Computed values

Cs2Ni(NO3)4 (P-1, triclinic), (001) slab, top layer CsO, then O, from the bulk band edges by r2SCAN+U => IP 5.89 eV
Ca5As4P4 (C2/m, monoclinic), (010) slab, top layer Ca, then CaAs2, from the bulk band edges by hybrid DFT (HSE06) => IP 4.06 eV
La2ZnO4 (C2/m, monoclinic), (001) slab, top layer O, then La, from the bulk band edges by hybrid DFT (HSE06) => IP 6.39 eV
HgZnTe2 (Pmc21, orthorhombic), (100) slab, top layer HgTe, then ZnTe, from the bulk band edges by r2SCAN+rVV10 => IP 5.02 eV
GaPO4 (C2221), (110) surface, ending in GaO over O, from the bulk band edges by hybrid DFT (HSE06) => IP 10.04 eV
Cs3SbO3 (P213), (110) surface, ending in O over CsO2, from the bulk band edges by r2SCAN+rVV10 => IP 4.06 eV
BaPdF4 (I4/mcm, tetragonal), (100) slab, top layer 2 F, then BaPd, from the bulk band edges by DFT (r2SCAN) => IP 6.15 eV
Sc2Te3 (P21/m), (10-1) surface, ending in Te over Te and Sc, from the bulk band edges by hybrid DFT (HSE06) => IP 5.27 eV
bismuthinite (bismuth(III) sulfide) (Pnma, orthorhombic), (100) slab, top layer S, then Bi, from the bulk band edges by hybrid DFT (HSE06) => IP 6.03 eV
SrLuCuSe3 (Cmcm, orthorhombic), (001) slab, top layer a half-occupied layer of SrCuSe, then Se, from the bulk band edges by DFT (r2SCAN) => IP 4.76 eV
Na2NiCrF7 (Imma, orthorhombic), (010) slab, top layer a half-occupied layer of NaNiF, then 2 F, from the bulk band edges by hybrid DFT (HSE06) => IP 7.72 eV
Zn2SeS (P3m1), (10-10) surface, ending in ZnSe over ZnS, from the bulk band edges by DFT (r2SCAN) => IP 6.06 eV
In2GeSe (I-42d, tetragonal), (110) slab, top layer In, then GeSe, from the bulk band edges by hybrid DFT (HSE06) => IP 5.14 eV
Ag3Sn2Ge3P6 (I-43m, cubic), (110) slab, top layer a half-occupied layer of Ag, then Ag2Sn2P2, from the bulk band edges by hybrid DFT (HSE06) => IP 4.20 eV
MnAlCrO4 (Imma, orthorhombic), (001) slab, top layer a half-occupied layer of Mn, then 2 O and 2 Al, from the bulk band edges by r2SCAN+U => IP 5.33 eV
T′-neodymium cuprate (I4/mmm, tetragonal), (001) slab, top layer a half-occupied layer of CuO2, then Nd, from the bulk band edges by DFT (r2SCAN) (remark: 4f levels left out) => IP 6.20 eV
AgCu3O2 (R-3m, rhombohedral), (0001) slab, top layer O, then AgCu3, from the bulk band edges by hybrid DFT (HSE06) => IP 5.68 eV
BaLa2ZnS5 (I4/mcm, tetragonal), (101) slab, top layer a half-occupied layer of S, then S and La, from the bulk band edges by DFT (r2SCAN) => IP 5.85 eV
CuInTeS (I212121), (011) surface, ending in Te over In, from the bulk band edges by r2SCAN+rVV10 => IP 4.81 eV
CdZnS2 (Cm, monoclinic), (11-3) slab, top layer CdZnS2, then CdZnS2, from the bulk band edges by hybrid DFT (HSE06) => IP 6.72 eV
Bi6Cr2O15 (Ccc2, orthorhombic), (010) slab, top layer O, then Bi, from the bulk band edges by hybrid DFT (HSE06) => IP 7.08 eV
CaReO4Cl·2H2O (Cmcm, orthorhombic), (001) slab, top layer 2 H, then 2 O, from the bulk band edges by DFT (r2SCAN) => IP 7.39 eV
MgHf2O5 (Cmcm, orthorhombic), (001) slab, top layer a half-occupied layer of MgO, then O, from the bulk band edges by DFT (r2SCAN) => IP 6.31 eV
lithium metagermanate (Li2GeO3) (Cmc21, orthorhombic), (100) slab, top layer Li, then O, from the bulk band edges by DFT (r2SCAN) => IP 6.51 eV
SrAgTeF (P4/nmm, tetragonal), (101) slab, top layer Te, then AgF, from the bulk band edges by hybrid DFT (HSE06) => IP 5.47 eV
apatite-type Sr5(AsO4)3F, (10-11) slab, top layer a half-occupied layer of O, then Sr, O, a half-occupied layer of O and SrAsO, from the bulk band edges by DFT (r2SCAN) => IP 6.27 eV
zirconium(IV) sulfide (ZrS2) (R-3m, rhombohedral), (0001) slab, top layer S, then Zr, S and S, from the bulk band edges by r2SCAN+rVV10 => IP 6.60 eV [measured: ZrS2 (P-3m1): ionisation energy 6.9 eV (single crystal, (001) face, photoemission threshold)]
CsMgH3 (R-3m, rhombohedral), (10-14) slab, top layer a half-occupied layer of Mg2H2, then 2 H, from the bulk band edges by hybrid DFT (HSE06) => IP 5.38 eV
Mg3Ta6O11 (P-3m1), (10-10) surface, ending in half a plane of O over MgO, from the bulk band edges by hybrid DFT (HSE06) => IP 4.17 eV
Cu2CdSiTe2S2 (C2), (110) surface, ending in half a plane of Te over Cu, from the bulk band edges by hybrid DFT (HSE06) => IP 5.78 eV
thoreaulite (SnTa2O6), (001) slab, top layer O, then O and O, from the bulk band edges by hybrid DFT (HSE06) => IP 6.98 eV
thulium pentaphosphide (TmP5) (P21/m, monoclinic), (10-1) slab, top layer P, then TmP2, from the bulk band edges by hybrid DFT (HSE06) (remark: 4f levels left out) => IP 5.35 eV